Simulation summary

ScGe2GaSe5 in P3m1 by LDA => volume per atom 21.3 A^3/atom
cubic La<sub>2</sub>O<sub>3</sub> by MACE-MPA-0 (machine-learned potential) => volume per atom 18.5 A^3/atom [experiment: volume = 18.62 Å³/atom (diffraction)]
Hf2Si3C3Sn2 in R3m by r2SCAN => volume per atom 16.4 A^3/atom
trigonal LaSc<sub>3</sub>O<sub>6</sub> in P3m1, trigonal by MACE-MPA-0 (machine-learned potential) => volume per atom 12.6 A^3/atom